Simulation summary

According to AM05, NbWPd2 (Pmmm, No. 47) has a computed bandgap energy of 0.00 eV. According to HSE, ordered Mg0.5Hg0.5O (C2/c, No. 15) has a computed bandgap energy of 3.22 eV. When ZnV2O6 (C2/m) at ambient pressure is measured, the band gap is 2.09 eV (powder, diffuse reflectance). According to r²SCAN, zinc metavanadate (Amm2, No. 38) (at 8 GPa) has a computed bandgap energy of 1.88 eV. According to r²SCAN, KLi2Sb (R-3m, No. 166) has a computed bandgap energy of 1.08 eV. According to GGA-PBEsol, BeHg2ZnTe4 (R3m, No. 160) (under biaxial strain of +2.4% in the (10-10) plane, other dimensions fixed) (remark: doubtful: the gap is so narrow that the bands may be crossed or inverted) has a computed bandgap energy of 0.03 eV. At the HSE level, Pt3IrSi2 (P-4m2, No. 115) shows a computed bandgap energy of 0.00 eV. According to GW (G₀W₀@r²SCAN), SrYInSnO6 (R3, No. 146) has a computed bandgap energy of 4.18 eV. According to HSE, TiPt5 (Cmmm, No. 65) (with the lattice vectors of TiRu5) has a computed bandgap energy of 0.00 eV. At the RS-DDH level, ScAl2N3 (I-4m2, No. 119) (ε = -2.25% along [100], all other strain components zero) shows a computed bandgap energy of 3.80 eV. At the HSE level, BaSr2SnC (P4/mmm, No. 123) shows a computed bandgap energy of 0.00 eV. At the r²SCAN+SOC level, Pt2Zn2Si (P-3m1, No. 164) shows a computed bandgap energy of 0.00 eV. At the DD-r²SCANH level, MnAlF5 (Immm) (+1.6% biaxial strain in the (100) plane) shows a computed bandgap energy of 9.70 eV. According to LDA, Na2LiO3 (Cm) has a computed bandgap energy of 1.57 eV. At the Hartree-Fock level, In3GaSe2S2 (R3m) shows a computed bandgap energy of 7.08 eV. According to PBEsol+SOC, VCo3Al2 (P4/mmm, No. 123) (-1.2% [001] uniaxial strain) has a computed bandgap energy of 0.00 eV. At the DSH level, Rb3YBr6 (R-3, No. 148) shows a computed bandgap energy of 7.66 eV.